Computed values

MoTaSe2Te2 (P3m1) (+2.4% equibiaxial strain in (0001)) was studied in WC, where its N(E) within ~0.2 eV of E_F equals 0.518 states/eV per atom. anti-NiAs-type NbN was studied in GGA-PBE, where its N(E) within ~0.2 eV of E_F equals 0.205 states/eV per atom and its avg. Fermi velocity v_F equals 4.467 10⁵ m/s. Within WC, Ti3WHfC5 (R3m) (-1.5% equibiaxial strain in (0001)) is found to have a N(E) within ~0.2 eV of E_F of 0.216 states/eV per atom. L12 NbZn3 (Pm-3m) was studied in r2SCAN+rVV10, where its N(E) within ~0.2 eV of E_F equals 0.324 states/eV per atom and its avg. Fermi velocity v_F equals 5.803 10⁵ m/s. Within LDA+U, MgCuPb2O4 (P4/mmm) is found to have a N(E) within ~0.2 eV of E_F of 0.109 states/eV per atom. Within GGA-PBE, MoHfS4 (Pm) (-2% equibiaxial strain in (001)) is found to have a N(E) within ~0.2 eV of E_F of 0.510 states/eV per atom. TaVWC3 (Imm2) was studied in DFT-LDA, where its N(E) within ~0.2 eV of E_F equals 0.516 states/eV per atom. AlPbGeH (P3m1) (uniaxial ε_[0001] = +3%, ε_⊥ = 0) was studied in PBE+SOC, where its N(E) within ~0.2 eV of E_F equals 0.145 states/eV per atom. Ni3PdSi4 (Pm) (uniaxial ε_[100] = +1%, ε_⊥ = 0) was studied in GGA-PBE, where its N(E) within ~0.2 eV of E_F equals 0.317 states/eV per atom, its strain energy per atom equals 1.036 meV atom⁻¹ and its σ (uniaxial, tension positive) equals 2.720 GPa. Within DFT-LDA, ordered As2S1.5Te1.5 (C2/m) (cell parameters taken from Sb4S3Te3) is found to have a N(E) within ~0.2 eV of E_F of 0.066 states/eV per atom. Within GGA-PBE, cubic perovskite RuBaO3 (Pm-3m) is found to have a N(E) within ~0.2 eV of E_F of 0.494 states/eV per atom and a spin polarization P close to the Fermi level of -2.60 %. Al4C2Ge (R3m) (at 8 GPa) was studied in revTPSS, where its N(E) within ~0.2 eV of E_F equals 0.269 states/eV per atom. YLu (P-6m2) was studied in GGA-PBE, where its N(E) within ~0.2 eV of E_F equals 1.846 states/eV per atom and its avg. Fermi velocity v_F equals 2.731 10⁵ m/s. Within GGA-PBE, an ultrathin sheet of MoTaS4 is found to have a N(E) within ~0.2 eV of E_F of 0.439 states/eV per atom. Within LDA (VWN), NbCrCN (R3m) (remark: doubtful) is found to have a N(E) within ~0.2 eV of E_F of 0.519 states/eV per atom and a spin polarization P close to the Fermi level of 26.18 %. NbTi2CP2 (P3m1) was studied in GGA-PBEsol, where its N(E) within ~0.2 eV of E_F equals 0.594 states/eV per atom. Mo3Ta (Cmmm) was studied in GGA-PBE, where its N(E) within ~0.2 eV of E_F equals 0.480 states/eV per atom, its avg. Fermi velocity v_F equals 6.707 10⁵ m/s, its Drude plasma energy ħω_p averaged over directions equals 6.937 eV and its direction-averaged ρλ equals 8.744 10⁻¹⁶ Ω m². PtRu (R-3m) (+0.5% equibiaxial strain in (0001)) was studied in TPSS, where its N(E) within ~0.2 eV of E_F equals 1.409 states/eV per atom, its avg. Fermi velocity v_F equals 4.379 10⁵ m/s, its strain energy per atom equals 1.302 meV atom⁻¹ and its mean biaxial stress (tension positive) equals 3.040 GPa. IrRhO4 (Cmmm) (-0.8% axial strain in the [001] direction) was studied in DFT-LDA, where its N(E) within ~0.2 eV of E_F equals 0.503 states/eV per atom. An ultrathin sheet of SnZrSe4 (+0.8% in-plane biaxial strain) was studied in PBE+SOC, where its N(E) within ~0.2 eV of E_F equals 0.202 states/eV per atom. Within r2SCAN+D3(BJ), Mg3Au (P63/mmc) (-0.8% biaxial strain in the (0001) plane) is found to have a N(E) within ~0.2 eV of E_F of 0.285 states/eV per atom. Within AM05, ordered MnSe0.5Te0.5 (P-6m2) (-3.6% axial strain in the [0001] direction) (remark: doubtful) is found to have a N(E) within ~0.2 eV of E_F of 0.312 states/eV per atom. Within GGA-PBEsol, PtIr7 (Cmmm) (-1.2% equibiaxial strain in (010)) is found to have a N(E) within ~0.2 eV of E_F of 0.950 states/eV per atom, a strain energy per atom of 8.306 meV atom⁻¹ and a mean biaxial stress (tension positive) of -8.112 GPa. BiFeO3 (Pm-3m) was studied in r2SCAN meta-GGA, where its N(E) within ~0.2 eV of E_F equals 0.404 states/eV per atom, its spin polarization P close to the Fermi level equals -43.41 % and its max. atomic spin moment m_s equals 3.360 μ_B. Experimentally, BiFeO3 (rhombohedrally distorted perovskite, R3c) has an ordered moment of 4.11 μB (single crystal, for Fe). Fe (Fm-3m) was studied in GGA-PBEsol, where its N(E) within ~0.2 eV of E_F equals 1.615 states/eV per atom, its avg. Fermi velocity v_F equals 3.802 10⁵ m/s, its spin polarization P close to the Fermi level equals -8.30 %, its VRH shear modulus G equals 193.4 GPa and its modulus of elasticity (Hill average) equals 479.2 GPa. Experimentally, Fe (Im-3m) has a Young's modulus of 197 GPa (298 K). Experimentally, Fe (α bcc, Im-3m) has a shear modulus of 82 GPa. Within GGA-PBEsol, NbHfCN (P4/mmm) is found to have a N(E) within ~0.2 eV of E_F of 0.350 states/eV per atom and an avg. Fermi velocity v_F of 8.005 10⁵ m/s. Within GGA-PBE, RhTi (Pm-3m) (cell parameters taken from MnRh) is found to have a N(E) within ~0.2 eV of E_F of 1.272 states/eV per atom and an avg. Fermi velocity v_F of 3.720 10⁵ m/s. Within GGA-PBE, IrO2 (P42/mnm) is found to have a N(E) within ~0.2 eV of E_F of 0.517 states/eV per atom. Within GGA-PBEsol, Al6NbTi (C2/m) (-3.6% equibiaxial strain in (100)) is found to have a N(E) within ~0.2 eV of E_F of 0.280 states/eV per atom, a strain energy per atom of 43.45 meV atom⁻¹ and a mean biaxial stress (tension positive) of -13.17 GPa. Sn2GePb (Pmm2) (sheared by +3.6% between the [010] and [001] axes) was studied in r2SCAN meta-GGA, where its N(E) within ~0.2 eV of E_F equals 0.106 states/eV per atom. Within DFT-LDA, Zr2MoN3 (P-3m1) is found to have a N(E) within ~0.2 eV of E_F of 0.490 states/eV per atom. Within GGA-PBEsol, PdPbO2 (Imma) (-0.75% axial strain in the [001] direction) (remark: doubtful) is found to have a N(E) within ~0.2 eV of E_F of 0.073 states/eV per atom.